r2SCAN run on tetragonal MoCaO₄ [I4₁/a], (001) surface plane, 11.1 Å slab finished: calculated smallest direct gap = 3.739 eV; vs observed: bulk MoCaO4 (tetragonal scheelite, I41/a): band gap 4.5 eV (single crystal, optical absorption)
PBE+D3 run on AsP [C2], sheet, 1 layer finished: calculated smallest direct gap = 0.839 eV; vs observed: bulk P0.5As0.5 (alloy, Cmce): band gap 0.26 eV (absorption edge from polarised infrared reflection)
TPSS run on TiO2, (001) film, about 9 Å thick finished: calculated smallest direct gap = 2.918 eV
PBE+D3(BJ) run on trigonal Pd₃P₂S₈ [P3̄m1], atomically thin sheet, 3L finished: calculated smallest direct gap = 1.630 eV
LDA run on GaBSb2 [R3m], (11-20) surface, 8.0 Å film finished: calculated smallest direct gap = 0.646 eV
PBE run on rhombohedral ordered CdS₀.₆Se₀.₄ [R3m] finished: calculated smallest direct gap = 0.573 eV
HSE06@PBE run on Cd2SeTe [R3m], (11-20) surface, 4.5 Å film finished: calculated smallest direct gap = 2.606 eV
HSE06@PBE run on open-framework Si (Si24), (001) surface plane, 12.8 Å slab, dangling bonds saturated with H finished: calculated smallest direct gap = 1.199 eV; vs observed: bulk Si (Cmcm): smallest direct gap 1.39 eV (powder, optical absorption edge)
PBEsol run on rhombohedral LuKF₄ [R3̄m] (remark: doubtful) finished: calculated smallest direct gap = 6.375 eV
HSE06@PBE run on monoclinic CsSbO₂ [C2/c], (001) surface plane, 9.4 Å slab finished: calculated smallest direct gap = 3.493 eV
HSE06@PBE run on hexagonal CaFCl [P6₃/mmc], (112̄0) surface plane, 5.9 Å slab finished: calculated smallest direct gap = 6.352 eV
MS2 run on SiCO4, (010) film, about 8 Å thick (on the ordered crystal's own axes) finished: calculated smallest direct gap = 6.170 eV